First-principles data

Task: estimate the rev-vdW-DF2 result for Ge2Sc2Se5 (space group P-3m1).
Answer: D_calc 4.950 g cm⁻³, mean nearest-neighbor separation 2.721 angstrom, unit cell dimension a 3.916 angstrom, c-axis length 15.92 angstrom and average of the 3 shortest interatomic distances from the Sc site 2.616 angstrom

Measurements on unstrained AlN (wurtzite, P63mc) find a band gap of 6.2 eV (298 K).
Task: estimate the GGA-PBEsol result for AlN ([0001] axis strained uniaxially by +2.4%).
Answer: calculated band gap Eg 4.09 eV

Q: What does GGA-PBEsol give for Ga4NPAs2 (space group I-4) (+1% biaxial strain in the (001) plane)?
A: The conduction-band effective mass is 0.05 m_0.

Task: estimate the r2SCAN meta-GGA result for rhombohedral Ti2Ni2GaP (space group R3m).
Answer: G_VRH 89.59 GPa, Hill-averaged Young's modulus 226.6 GPa, single-crystal elastic constant C11 283.9 GPa, single-crystal elastic constant C12 104.7 GPa and single-crystal elastic constant C13 92.33 GPa

Task: estimate the SCAN result for hexagonal Pb4SSe3 (space group P-6m2).
Answer: atomic volume 34.7 Å³/atom

Q: What does GGA-PBEsol give for tetragonal ScGaAl2N4 (space group P-42m)?
A: The unit cell dimension a is 4.511 angstrom, the c-axis length is 4.563 angstrom, the D_calc is 4.017 g cm⁻³, the mean nearest-neighbor separation is 1.938 angstrom, the shortest N nearest-neighbour distance is 1.913 angstrom and the longest N–neighbour distance in the first coordination sphere is 2.052 angstrom.

When PbSe (Fm-3m) is measured, the band gap is 0.26 eV (295 K, optical absorption edge).
Task: estimate the PBE0 result for rock-salt PbSe (space group Fm-3m).
Answer: calculated band gap Eg 1.35 eV

Q: What does GGA-PBE give for lithium niobate-type MgTiO3 (remark: doubtful)?
A: The conduction-band effective mass is 1.83 m_0.

Task: estimate the PBE0@PBE result for alpha-CsSO2F (-2% (001) biaxial strain).
Answer: calculated band gap Eg 7.00 eV

Q: What does GGA-PBEsol give for orthorhombic ScTaB2 (space group Pmn2_1) (-0.75% (010) biaxial strain)?
A: The unit cell dimension a is 3.112 angstrom, the unit-cell parameter b is 6.457 angstrom, the c-axis length is 4.668 angstrom, the D_calc is 8.765 g cm⁻³, the mean nearest-neighbor separation is 2.133 angstrom and the shortest Ta nearest-neighbour distance is 2.379 angstrom.

Task: estimate the PBE+D4 result for gamma-InSe (space group R3m).
Answer: atomic volume 29.5 Å³/atom

Q: What does r2SCAN meta-GGA give for hexagonal TaVN2 (space group P-6m2) (P = 3 GPa)?
A: The atomic volume is 9.7 Å³/atom.

Q: What does RPBE give for an ultrathin sheet of ScGe2SbS5 (remark: doubtful)?
A: The E_vac − E_CBM is 5.37 eV.

Task: estimate the PBE+D3(BJ) result for wurtzite InP (space group P63mc).
Answer: minimum optical phonon frequency ω_min at the Γ point (imaginary modes negative) 47.79 1/cm

Task: estimate the GGA-PBEsol result for rhombohedral Sc2In2Al3N7 (space group R3m) (+3% (0001) biaxial strain).
Answer: conduction-band effective mass 0.54 m_0

Task: estimate the PET-OMat-S (machine-learned potential) result for InAl2P3 (space group P3m1) (+2.4% shear strain between [0001] and [1-100]).
Answer: E_strain 1.343 meV/atom and τ 0.815 GPa

Q: What does r2SCAN meta-GGA give for GeBi2Se2Te2 (space group I-4m2)?
A: The unit cell dimension a is 6.004 angstrom, the c-axis length is 12.10 angstrom, the D_calc is 6.882 g cm⁻³ and the mean nearest-neighbor separation is 2.950 angstrom.

Q: What does r2SCAN meta-GGA give for orthorhombic W3Nb3PtAg (space group Pmmm)?
A: The ΔEf is 0.11 eV/atom.

Task: estimate the r2SCAN meta-GGA result for TaW5CN5 (space group P3m1) (on the lattice of TaNb5CN5).
Answer: mean nearest-neighbor separation 2.165 angstrom and average of the 6 shortest interatomic distances from the W site 2.225 angstrom

Q: What does RPBE give for monoclinic Ta3VSe10 (space group Cm)?
A: The calculated band gap Eg is 0.00 eV.

Task: estimate the GGA-PBEsol result for cubic AgCu2Sn (space group F-43m) (remark: without LO-TO splitting).
Answer: highest phonon wavenumber at q = 0 (without LO–TO splitting) 165 1/cm

Q: What does GGA-PBEsol give for cubic Cu3Bi (space group Fm-3m)?
A: The minimum optical phonon frequency ω_min at the Γ point (imaginary modes negative) is 74.51 1/cm.

Q: What does PBE+D3(BJ) give for SbVSe2Te2 (space group P2/m)?
A: The N(E) within ~0.4 eV of EF is 0.479 states/eV per atom and the largest atomic spin magnetic moment is 1.243 μB.

Task: estimate the PBEsol+D3(BJ) result for Zn2PBr (space group R3m).
Answer: calculated band gap Eg 0.00 eV